Calculated properties

| compound | symmetry | case | functional | remark | result | observed |
|---|---|---|---|---|---|---|
| Ag₄O₅Te | I4/m | - | r²SCANh | - | theoretical band-gap energy 0.8 eV | - |
| CsHgIS | P2₁/m | - | r²SCAN+rVV10 | - | formation energy -0.9 eV per atom | - |
| K₂NaO₃Sc | Cmme | - | r²SCAN | - | formation energy -2.3 eV per atom | - |
| Ni₂Th | P6/mmm | compare: structure | RPBE | - | RPBE equilibrium volume 18.89 Å^3/atom; RPBE formation energy -0.436 eV per atom | volume = 17.50 Å³/atom (diffraction) |
| Fe₉Sn | P1̄ | - | r²SCAN | - | net magnetization 2.3 μB/atom | - |
| CrCsN₂ | Fd3̄m | - | r²SCAN | - | mean atomic volume 17 Å^3/atom | - |
| Gd2PdAuSe5 | P-1 | - | r²SCAN+rVV10 | the magnetic order is undecided | maximum local magnetic moment 7.01 μB; saturation magnetisation μ_0M_s 0.00 T; magnitude of the spin polarization at the Fermi level 0.00 %; lowest energy among non-FM spin configurations, referenced to FM -2 meV per magnetic atom | - |
| Ni5Pd30B4 | I4/m | - | GGA-PBEsol | - | formation energy -0.1 eV per atom | - |
| O₄Ru₃ | C2/m | - | r²SCAN | - | mean atomic volume 11 Å^3/atom | - |
| AlAs₄GaMgSn | I4̄ | - | r²SCAN+rVV10 | - | formation energy -0.4 eV per atom | - |
| Mn₂Rh₂S₅ | C2/m | - | r²SCAN+rVV10 | - | ρ_calc 5.07 g/cc; formation energy ΔE_cp relative to the most competing phases 65 meV/atom; atomization energy per atom 4.56 eV per atom; DOS at E_F 0.16 per eV per atom | - |
| C₄CoLiN₄S₄ | P2/m | - | r²SCAN+rVV10 | - | theoretical band-gap energy 0.3 eV | - |
| Co₃O₁₀Pr₄ | P2₁/c | - | r²SCAN+U | - | mean atomic volume 12 Å^3/atom | - |
| CuF | I4/mmm | - | r²SCAN | - | net magnetization 0.0 μB/atom | - |
| Nb₆Si | Cmcm | - | r²SCAN | - | formation energy -0.2 eV per atom | - |
| CrGa₂Hf₆Mn₃N₂ | R3̄m | - | r²SCAN | - | maximum local magnetic moment 3.41 μB; saturation magnetisation μ_0M_s 0.00 T; magnitude of the spin polarization at the Fermi level 0.00 % | - |
| heazlewoodite-type Ni₃Se₂ | - | - | derived from r²SCAN and from the RPA on formation and cohesion (on r²SCAN's orbitals) | - | RPA correction to the DFT formation energy 0.01 eV per atom | - |
| FeMg₂W | P4/nmm | - | r²SCAN | - | formation energy 0.1 eV per atom | - |
| W3Co2Al | P4/mmm | - | r²SCAN | - | maximum local magnetic moment 1.45 μB; saturation magnetisation μ_0M_s 0.00 T; magnitude of the spin polarization at the Fermi level 0.00 %; lowest energy among non-FM spin configurations, referenced to FM -5 meV per magnetic atom | - |
| AlAs₄Mn₃Mo | P2₁/m | - | r²SCAN+rVV10 | the magnetic order is undecided | maximum local magnetic moment 3.92 μB; saturation magnetisation μ_0M_s 0.30 T; magnitude of the spin polarization at the Fermi level 11 %; lowest energy among non-FM spin configurations, referenced to FM -54 meV per magnetic atom | - |
| stoiberite (Cu₅O₁₀V₂) | - | - | r²SCAN+U | - | formation energy -1.4 eV per atom | - |
| BH₃HgTe | P3₁ | - | r²SCAN+rVV10 | - | net magnetization 0.0 μB/atom | - |
| In₂O₆Ru | I4̄2m | - | r²SCAN | - | formation energy -1.2 eV per atom | - |
| Ag₅NOPSb | Pmma | - | r²SCAN+rVV10 | - | formation energy -0.2 eV per atom | - |